| formula | symmetry | system | functional | remark | result | measured |
|---|---|---|---|---|---|---|
| RbLi2InBr5Cl | #1 | at 1 GPa | hybrid DFT (HSE06) | - | calculated smallest direct gap 4.253 eV | - |
| In4Te2SeS | #160 | - | HISS | - | calculated band gap 1.27 eV | - |
| MgCdZn2S4 | #111 | +2% biaxial strain in the (001) plane | PBEsol+D3(BJ) | - | energy relative to the unstrained cell 3.139 meV/atom; mean in-plane stress, positive in tension 1.250 GPa | - |
| Sc2P | P4/nmm | on the lattice of Sc2As | optB86b-vdW | - | density of states within about 0.2 eV of the Fermi level 0.815 states/eV per atom | - |
| SiCl4 (silicon(IV) chloride) | #15 | at 3 GPa | HSE06+D3(BJ) | - | lowest optical phonon at the zone centre (negative if imaginary) 64.06 cm⁻¹ | - |
| Cs2HgI | #63 | on the lattice of Cs2HgBr | DFT (r2SCAN) | - | mean distance to the nearest neighbour 3.562 Å; mean distance from the I site to its 6 nearest neighbours 3.761 Å | - |
| CoPd3 | P4/mmm | - | DFT (PBEsol) | - | lattice constant a 2.696 Å; lattice constant c 7.512 Å; density 11.50 g/cm³; mean distance to the nearest neighbour 2.608 Å; shortest distance from Co to its first shell of neighbours 2.578 Å; longest distance from Co to its first shell of neighbours 2.696 Å | - |
| Ta2V3Ni | #166 | - | vdW-DF2 | - | density of states within about 0.2 eV of the Fermi level 1.270 states/eV per atom | - |
| NbAu2 | #191 | at 12 GPa | PET-OMAD-S (machine-learned potential) | - | volume 15.9 Å³ per atom | NbAu2 (P6/mmm) at ambient pressure: volume 16.89 Å³/atom (diffraction) |
| Ag2SbOF5 | Imm2 | - | r2SCAN+D3(BJ) | - | mean electronic relative permittivity 2.376; long-wavelength refractive index (mean over directions) 1.542 | - |
| Ti4ZrV3C4 | R3m | - | PET-OMAD-S (machine-learned potential) | - | volume 12.6 Å³ per atom | - |
| CaMgO2 (calcium magnesium dioxide) | #129 | - | r2SCAN-L | - | volume 12.6 Å³ per atom | - |
| LaSc2NO2 | P-3m1 | - | DFT (r2SCAN) | - | density of states within about 0.2 eV of the Fermi level 0.184 states/eV per atom | - |
| chalcopyrite MgSiP2 | I-42d | - | DFT (r2SCAN) | - | density 2.285 g/cm³; mean distance to the nearest neighbour 2.323 Å; lattice constant a 5.713 Å; lattice constant c 10.18 Å; mean distance from the Si site to its 4 nearest neighbours 2.250 Å | density 2.3 g/cm³ (chalcopyrite, 298 K, X-ray), a = 5.72, c = 10.12 Å (chalcopyrite, 298 K) |
| MgHg4SeTe4 | #44 | at 1 GPa | LC-ωPBE | - | calculated band gap 4.74 eV | - |
| MgYPt2Al2 | #164 | - | hybrid DFT (HSE06) | - | density of states within about 0.2 eV of the Fermi level 0.396 states/eV per atom | - |
| MgScPdSn | #216 | - | DFT (PBEsol) | - | Drude plasma energy (mean over directions) 4.955 eV; resistivity times mean free path, ρλ (mean over directions) 14.39 10⁻¹⁶ Ω m²; Poisson's ratio (Hill average) 0.400 | - |
| WCo2Ni | #139 | - | HISS | without LO-TO splitting | highest zone-center phonon 288 cm⁻¹ | - |
| LiAgIn2S4 | #82 | - | HSE12s | - | volume 23.8 Å³ per atom | - |
| SbCrF6 | #148 | - | hybrid DFT (HSE06) | doubtful: it relaxed to a cell whose proportions differ from the given one's by over 8% | largest spin moment on one atom 2.598 μB | - |
| Ga5PBi3Sb | #160 | - | DFT (r2SCAN) | - | formation energy -0.09 eV per atom | - |
| RbKAuBi | #11 | - | hybrid DFT (HSE06) | doubtful: it includes the strain energy of another functional's geometry | formation energy -0.47 eV per atom | - |
| CoCu2 | P-3m1 | - | DFT (r2SCAN) | - | magnetic moment 0.57 μB per atom | - |
| LiLuAg2P2 | #164 | - | DFT (r2SCAN) | - | formation energy -0.68 eV per atom | - |
| Ca2MgY3Te3Se3 | #8 | - | hybrid DFT (HSE06) | - | calculated band gap 0.00 eV | - |
| SrAg2Ga | #166 | -0.8% uniaxial strain along [1-100] | DFT (PBEsol) | - | calculated band gap 0.00 eV | - |
| InAu2Sb | #6 | -1.5% uniaxial strain along [010] | r2SCAN+SOC | - | volume 21.8 Å³ per atom | - |
| La2YFe3Si6 | #12 | - | hybrid DFT (HSE06) | - | lowest optical phonon at the zone centre (negative if imaginary) 100.5 cm⁻¹ | - |
| BaPb2SnTe4 | #123 | - | MACE-MPA-0 (machine-learned potential) | without LO-TO splitting | highest zone-center phonon 123 cm⁻¹ | - |
| BaSr5SSe3Te2 | #8 | - | DFT (PBEsol) | - | lowest optical phonon at the zone centre (negative if imaginary) 48.53 cm⁻¹ | - |
| GeSiO4 | Cmmm | - | DFT (r2SCAN) | - | volume 8.5 Å³ per atom | - |
| TaMo2 | Cmcm | - | EAM (force field) | - | shear modulus (Hill average) 102.1 GPa; Young's modulus (Hill average) 268.2 GPa; Poisson's ratio (Hill average) 0.314; longitudinal speed of sound in a polycrystal 5.449 km/s; transverse speed of sound in a polycrystal 2.839 km/s; elastic Debye temperature 373.1 K | - |